Q: What does r2SCAN+rVV10 give for Cr2GaN (space group P63/mmc)?
A: The largest atom-resolved magnetic moment is 2.17 Bohr magnetons, the μ0M is 0.00 T, the abs((N_↑ − N_↓)/(N_↑ + N_↓)) at EF is 0.0 % and the energy advantage of parallel spin alignment over the best alternative arrangement is -159 meV per magnetic atom.
When it is measured, the ordered moment is 1.56 μB (for Cr, 6 K, neutron powder diffraction).